diamond-cubic germanium, interstitial Au by DFT-r2SCAN (remark: the guest may have taken a host atom's site) -> gold Bader net charge at a total defect charge of -1 -0.73 e
gas-phase reaction CoCl2(tmeda) + HF → CoFCl(tmeda) + HCl, tmeda: tetramethylethylenediamine by PBE0-D3(BJ) -> size of the imaginary frequency along the reaction coordinate at the transition state 81 1/cm, breaking F-H bond length in the transition state 1.035 Å, breaking Co-Cl bond length in the transition state 2.978 Å, transition-state Cl-H bond length (bond being formed) 1.679 Å, transition-state Co-F bond length (bond being formed) 2.022 Å
β-niobium subnitride by optB88-vdW//rev-vdW-DF2 (remark: not checked against measurements) -> E_f -1.0 eV/atom; vs experiment: formation enthalpy = -255.6 kJ/mol, or -0.8832 eV/atom (298.15 K, combustion bomb calorimetry)
Ir(111), with a quarter layer of O in fcc hollows (2×2), C atom (bonded to 3 C and Ru; one of 2 alike) of intact adsorbed Ru(EtCp)2, coverage 0.98 per nm² by r2SCAN ΔSCF on r2SCAN+rVV10 geometries (remark: not checked against measurements; partly dissociated, with a bond stretched by over 18%; the hole is probably overscreened in this small cell) -> core-level C 1s binding-energy shift (relative to C bonded to 3 C and Ru in gaseous Ru(EtCp)2, after adding the adsorbate-free surface's work function) 0.72 eV, final-state (screening) part of the C 1s shift (relative to C bonded to 3 C and Ru in gaseous Ru(EtCp)2, after adding the adsorbate-free surface's work function) -1.41 eV
a-Al₂O₃ with an OH site density of 7.2 sites/nm², MoO2Br2 adsorbed on a full inhibitor layer of (dimethylamino)trimethylsilane (bound by SiMe3(NMe2) + H* → SiC3H9* + C2H7N; 2.7 per nm²), less one molecule per cell,, surface cell area 1.11 nm² by transition-state theory on rev-vdW-DF2//r2SCAN+rVV10 (remark: not checked against measurements; one patch of a glass that a learned potential made; the slab has a lower form; with estimated vibrations) -> Arrhenius Ea for molecular desorption at 400 °C 1.22 eV, 250 °C rate constant for desorption as the intact molecule, as log10(k/s⁻¹) 5.6, 400 °C rate constant for desorption as the intact molecule, as log10(k/s⁻¹) 8.3, 550 °C rate constant for desorption as the intact molecule, as log10(k/s⁻¹) 9.9
reaction TiCl4* + SiCl3* → TiCl3* + SiCl4* on Si-terminated TiSi(210) (axes b < c < a) by r2SCAN+rVV10//rev-vdW-DF2 (remark: this method puts whole depositions too far uphill) -> reaction energy at infinite separation of the adsorbed species 1.41 eV
monolayer MoTe₂ with an adsorbed Ir_5 cluster, adsorption only, no surface reaction by DFT-PBEsol (remark: the same calculation in r2SCAN+rVV10 missed its lab check; the flat form isn't level) -> energy of the heaped or upright form less the flat-lying form -1.32 eV
Si(111) with a full layer of H, one on each top Si atom, etch step (*Si)SiH3 + HCl(g) → *SiH + SiH3Cl(g) (HCl breaking the last Si-Si back bond), 1.15 nm² supercell by ωB97M-V//r2SCAN+rVV10 (remark: r2SCAN+rVV10 missed its lab check on barriers) -> intrinsic activation energy (relative to the adsorbed reactant) 1.55 eV, energy of the transition state relative to the isolated reactants 1.40 eV, activation energy of the reverse reaction, measured from the adsorbed products 2.24 eV, overall energy barrier, desorption included (largest energy rise from any state to any later state) 1.55 eV
MgO (magnesium monoxide) (Fm-3m, No. 225), substitutional Cu impurity at the Mg site, q = -1 by DFT-HSE06 -> onsite force constant Φii of the copper atom along any direction 3.9 eV/Å²
isolated neutral H–Pd atom pair, lowest-energy state found, with respect to the isolated atoms by scalar-relativistic LDA (remark: not checked against measurements) -> interaction potential at an internuclear distance of 0.6 Å 55.43 eV, interaction potential at an internuclear distance of 0.7 Å 29.75 eV, interaction potential at an internuclear distance of 0.8 Å 15.65 eV, interaction potential at an internuclear distance of 0.9 Å 7.573 eV, interaction potential at an internuclear distance of 1 Å 2.816 eV, interaction potential at an internuclear distance of 1.1 Å 0.004 eV
gas-phase reaction AlH(CH3)2 → AlH(CH2) + CH4 by CCSD(T)//PBE0-D3(BJ) (remark: the same calculation in ωB97M-V missed its lab check on main-group barriers) -> one-step enthalpy of activation, 298 K 321.4 kJ/mol
a 4-layer stack of BN in Ab Bc Ca Ab stacking, sites lettered from the bottom, anions in capitals, doped by two symmetric gates, carriers at 300 K, atoms held fixed by r2SCAN+rVV10 (remark: not checked against measurements) -> fractional carrier population of layer 3 from the bottom at a p-type doping of 1×10¹³ cm⁻² 0.05, fractional carrier population of layer 4 from the bottom at a p-type doping of 1×10¹³ cm⁻² 0.02, fractional carrier population of layer 1 from the bottom at a p-type doping of 0.3×10¹³ cm⁻² 0.88, fractional carrier population of layer 2 from the bottom at a p-type doping of 0.3×10¹³ cm⁻² 0.11, fractional carrier population of layer 3 from the bottom at a p-type doping of 0.3×10¹³ cm⁻² 0.01, fractional carrier population of layer 4 from the bottom at a p-type doping of 0.3×10¹³ cm⁻² 0.00
reaction Mo(N(CH3)2)4(NH)* → Mo(N(CH3)2)4* + NH* on Mo/N-terminated β-Mo2N(001) by harmonic transition-state theory on r2SCAN+rVV10//rev-vdW-DF2 (remark: the same calculation in rev-vdW-DF2 missed its lab check on barriers) -> log10 kf(200 °C) in s⁻¹ 0.5, log10 kf(300 °C) in s⁻¹ 2.7, log10 kf(400 °C) in s⁻¹ 4.2
decomposition of surface-bound CF₂O to surface-bound CF₂ and oxygen adatom on Mo(110) by RPBE//rev-vdW-DF2 (remark: not checked against measurements) -> reaction energy at infinite separation of the adsorbed species -0.95 eV
Gd,Si-codoped polar orthorhombic (Pca2_1) HfO₂ with Gd on 6.25% and Si on 3.12% of the cation sites and compensating vacancies on 1.56% of the O sites, fully relaxed, one Hf₂₉Gd₂SiO₆₃ SQS, uniform shift-across (SA) switching path through Pbcm, O passing through the cation planes by DFT (LDA) (remark: not checked against measurements) -> activation barrier for ferroelectric switching 139.0 meV per formula unit, energy offset of the reversed-polarization state from the starting state, without dopant migration 11.7 meV per formula unit, spontaneous polarization Ps (half the switched charge along c) 70.3 μC/cm²
InGaZnO₄ in the amorphous phase, Ga atom (bonded to 4 O at 1.83 to 1.86 Å) (the higher in coupling of 2 such), quenched structure 8, no defects by HSE06 on r2SCAN geometries (remark: such values missed their lab check; a learned potential made the glass) -> ⁷¹Ga quadrupole coupling C_Q (eQV_zz/h) 15.2 MHz